Simulation summary

Within HSE, Sr3ZrTiRuO9 in P3m1 (uniaxial [0001] strain of -1.6%) (remark: doubtful: the run may have ended in a false, metastable or unconverged electronic or spin state) is found to have a calculated bandgap energy of 0.00 eV.

Within GW (G₀W₀@PBE), lonsdaleite Si is found to have a calculated bandgap energy of 0.94 eV. In the lab, Si (P63/mmc) shows a band gap of 1.2 eV (4-layer polytype, optical transmission).

Within GGA-PBE, HfZr3O8 in R-3m (under 7.5 GPa pressure) is found to have a calculated bandgap energy of 3.46 eV.

Mo2RhPt in Pmm2 ((100) biaxial strain, ε = -1.6%) was studied in GGA-PBEsol, where its calculated bandgap energy equals 0.00 eV.

CsAg3O2 in P-3m1 (+1.6% biaxial strain in the (0001) plane) was studied in HSE06@PBE, where its calculated bandgap energy equals 2.56 eV.

InBAsSb in Pmm2 was studied in HSE, where its calculated bandgap energy equals 0.00 eV.

Na4CaCS in P-6m2 ([11-20], [0001] shear strain component = +3%) was studied in WC, where its calculated bandgap energy equals 0.00 eV.

Within AM05, MgZn2O3 in C222 is found to have a calculated bandgap energy of 1.62 eV. Experiment gives MgZn2O3 (alloy, P63mc) a band gap of 3.99 eV (film, optical transmission).

MgZn3O4 in Amm2 (-3% uniaxial strain along [010]) was studied in PW91, where its calculated bandgap energy equals 1.31 eV. As measured, Mg0.25Zn0.75O (alloy, wurtzite, P63mc) has a band gap of 3.8 eV (film, 300 K, optical absorption).

CoCr2O4 in F-43m (-2.25% biaxial strain in the (111) plane, other dimensions held) was studied in r²SCAN, where its calculated bandgap energy equals 1.35 eV. When unstrained CoCr2O4 (Fd-3m) is measured, the band gap is 2.5 eV (single crystal, 10 K, optical conductivity onset from reflectivity).

Within WC, HfTa2Nb2C5 in R-3m (-4.5% (0001) biaxial strain, out-of-plane dimension fixed) is found to have a calculated bandgap energy of 0.00 eV.

SiC in P3m1 ((10-10) biaxial strain, ε = -1.2%) was studied in GW (G₀W₀@PBEsol), where its calculated bandgap energy equals 2.50 eV. In experiments on unstrained SiC (4H, P63mc), the band gap is 3.23 eV (approximate).

TiMoSi4 in Amm2 (+3% biaxial strain in the (001) plane) was studied in GGA-PBE, where its calculated bandgap energy equals 0.00 eV.

Within HSEsol, Cu3PSe4 in Pmn21 ((100) biaxial strain, ε = -0.5%) is found to have a calculated bandgap energy of 1.09 eV. Measurements on unstrained Cu3PSe4 (Pmn21) find a band gap of 1.35 eV (optical band gap).

Within HSE06@PBE, In2GaAlN4 in Pm ([001], [010] shear strain component = +5.4%) is found to have a calculated bandgap energy of 1.77 eV.

ScGaN2 in R-3m (in the unit cell of ScAlN2) was studied in GGA-PBE, where its calculated bandgap energy equals 1.41 eV.